Calculated properties

According to PBEsol, ordered In0.5Ga0.5P0.5Sb0.5 in Pmm2 (+1.5% axial strain in the [100] direction) has a volume of 27.0 A^3/atom.

At the PBEsol level, tetragonal yttrium orthoniobate (+1.5% axial strain in the [001] direction) shows a volume of 12.2 A^3/atom. In experiments on unstrained YNbO4 (C2/c), the volume is 12.36 Å³/atom (diffraction).

At the SevenNet-0 (machine-learned potential) level, lanthanum sulfofluoride (LaSF) in R-3m shows a volume of 23.3 A^3/atom. As measured, LaSF (P4/nmm) has a volume of 19.09 Å³/atom (diffraction).

At the LDA level, In3PSb2 in P3m1 shows a volume of 30.7 A^3/atom.

According to SCAN+rVV10, ordered HgS0.5Te0.5 in P-4m2 (+2% equibiaxial strain in (001)) has a volume of 29.9 A^3/atom.

At the optPBE-vdW level, Nb5In3 in Cmmm shows a volume of 19.4 A^3/atom.

At the HSE06 level, Ti3W3Al2C4 in P-3m1 shows a volume of 12.3 A^3/atom.

At the r²SCAN level, CsSrAs in P4/nmm shows a volume of 41.7 A^3/atom.